Simulation summary

With r2SCAN+D3(BJ), we obtain for Si replacing As (site 1 of 3) in SbAs₃Te₆ [P2₁/m] (on 1 of 12 sublattice sites) a lattice constant a of 11.96 Å, a lattice constant b of 4.069 Å, a lattice constant c of 13.28 Å, a mean distance from the doped site to its 6 nearest neighbours of 2.776 Å and a change in volume per atom of -0.436 %.

Calculations on Fe substituting for Co (site 6 of 7) in Ru2Co7Cu7 [P3m1] (14.3% Fe) with HSE06 yield a density of states within about 0.4 eV of the Fermi level of 0.369 states/eV per atom, a spin polarisation near the Fermi level of -13.69 %, a net spin moment of the cell of 15.13 μB and a largest spin moment on one atom of 3.243 μB.

With PBEsol, we obtain for the (110) face of SrSnO₃ [Cmcm] (6.1 Å thick) an ionization energy of 5.7 eV. Experimentally, SrSnO3 (Pnma) has an ionisation energy of 7.923 eV (film, 11 nm, in situ UPS).

With MACE-MPA-0 (machine-learned potential), we obtain for CrCo₅ [C2/m] a formation energy of 0.1 eV/atom.

Calculations on BaSr₂Mn₂Si₄O₁₄ [C2] with r²SCAN yield a formation energy of -3.0 eV/atom.

With HSE06, we obtain for the (010) face of Pb₄SSeTe₂ [Cm] (8.8 Å thick) a calculated smallest direct gap of 1.444 eV.

With PBEsol, we obtain for the (10-10) surface of RhB [P63/mmc] (8.7 Å film) a surface energy of 2.8 J/m2.

With PET-MAD-S 1.6 (machine-learned potential), we obtain for a neutral P vacancy (site 2 of 2) in Sr8AsP5 [I-4] (28-atom cell, from the pure elements) a formation energy of 0.0 eV.

Calculations on the (101) face of NaFeP [P4/nmm] (13.1 Å thick) with PBEsol yield a work function of 4.1 eV.

Calculations on Mo₂S₂TeSe [Imm2] with PBEsol yield a formation energy of -0.6 eV/atom.

With HISS, we obtain for the (001) face of inverse perovskite Ba₃GeO [Pnma] (11.2 Å thick) (remark: doubtful: it includes the strain energy of another functional's geometry) a surface energy of 0.4 J/m2.

Calculations on Ga₃AlN₂As₂ [P3m1] with PBEsol yield a lattice constant a of 3.543 Å and a lattice constant c of 12.02 Å.